* CCrNZr (R3m, No. 160), (0001) biaxial strain, ε_∥ = -1.5%, ε_⊥ = 0: PBEsol (remark: not the ground state) average nearest-neighbor distance 2.113 Å, d_min(C–first shell) 2.052 Å, largest C–ligand distance in the first coordination shell 2.263 Å
* CGe2Si2Sn (Imm2, No. 44), biaxial ε_∥ = -1.2%, (010) plane: PET-OMAD-S (machine-learned potential) V/N 18.6 Å³ per atom
* Bi2O6RuSc (R3, No. 146): PET-OMat-S (machine-learned potential) elastic constant C44 57.01 GPa, Poisson's ratio from the Hill-averaged bulk and shear moduli 0.327, polycrystalline longitudinal elastic wave velocity v_l 4.601 km s⁻¹, transverse acoustic velocity v_T in polycrystalline form 2.333 km s⁻¹, Debye temperature from elastic constants 327.6 K
* HfN2V (P-6m2, No. 187): PET-OMat-S (machine-learned potential) (remark: without LO-TO splitting) highest-frequency Γ mode without LO–TO splitting 651 1/cm
* ordered FeS0.5Se0.5 (P-6m2, No. 187), 2 GPa: LDA D(E) averaged from about 0.2 eV below to about 0.2 eV above E_F 0.918 states/eV per atom, avg. Fermi velocity v_F 2.749 10⁵ m/s
* Co5Cr4Na3O16 (P1, No. 1): PBE+U unit cell dimension a 5.931 Å, cell parameter along the b axis 5.951 Å, c 8.539 Å
* As3O14PSi2 (P1, No. 1): GLLB-SC m_h* (harmonic average over directions) 2.696 m₀
* Co5Ge6RuZr (Cmm2, No. 35): PBE V/N 13.9 Å³ per atom
* KNaZn2F6 (Fm-3m), -1.5% uniaxial strain along [001]: PW91 (remark: doubtful) m_h* (harmonic average over directions) 1.129 m₀
* NaCl-type SSn: PBEsol theoretical density 5.284 g/cm3, average nearest-neighbor distance 2.872 Å, unit cell dimension a 5.744 Å, mean bond length between the Sn site and its 6 nearest neighbours 2.872 Å; vs experiment: a = 5.8 Å (diffraction); SSn (orthorhombic, Pnma): density = 5.08 g/cm³
* Co2PtCu4 (R3m), -1.2% biaxial strain in the (0001) plane: PBEsol calculated E_g 0.00 eV
* Tl-1201 (CuO5Sr2Tl) (P4/mmm, No. 123): PBE heat of formation -1.56 eV atom⁻¹
* trigonal Te, biaxial ε_∥ = +1.5%, (10-10) plane: PBE V/N 35.5 Å³ per atom; vs experiment: unstrained Te (P3121): volume = 34.00 Å³/atom (diffraction)
* HfZr4N5 (I4/m), -1% uniaxial strain along [001]: PBEsol V/N 11.6 Å³ per atom
* FeMn2Te3 (R-3c, No. 167): CHGNet 0.3.0 (machine-learned potential) V/N 20.7 Å³ per atom
* α-H2Mg: PBEsol heat of formation -0.21 eV atom⁻¹; vs experiment: formation enthalpy = -74.5 kJ/mol (rutile type, 298 K)
* W6Cr7 (R-3m), +1.5% biaxial strain in the (0001) plane: PBE unit cell dimension a 4.893 Å, c 26.34 Å, theoretical density 13.38 g/cm3, average nearest-neighbor distance 2.537 Å, d_min(Cr–first shell) 2.429 Å, largest Cr–ligand distance in the first coordination shell 2.888 Å
* MgZnO2 (P3m1), +2% biaxial strain in the (0001) plane: LDA calculated minimum vertical band gap 1.723 eV; vs experiment: MgZnO2 (alloy, P63mc): band gap = 4.5 eV (film)
* ordered InP0.25As0.25Sb0.5 (R3m, No. 160): r²SCAN (remark: doubtful: it includes the strain energy of another functional's geometry) heat of formation -0.26 eV atom⁻¹
* BiFeMoP (P3m1, No. 156), [0001]–[1-100] shear strain: +1.12%: SCAN (remark: doubtful: it includes the strain energy of another functional's geometry) strain-induced change in total energy 0.737 meV atom⁻¹
* stannite Cu2GeSe4Zn, biaxial ε_∥ = -1.5%, (001) plane: PBE calculated E_g 0.00 eV; vs experiment: unstrained Cu2GeSe4Zn (tetragonal): band gap = 1.63 eV
* CoCu3 (Fm-3m, No. 225): SevenNet-l3i5 (machine-learned potential) (remark: not the ground state) heat of formation 0.15 eV atom⁻¹
* delafossite AlCuO2 (R-3m, No. 166): GW (G0W0 from PBE) calculated minimum vertical band gap 3.522 eV
* InAlSn4C2 (P-6m2): PBEsol heat of formation 0.64 eV atom⁻¹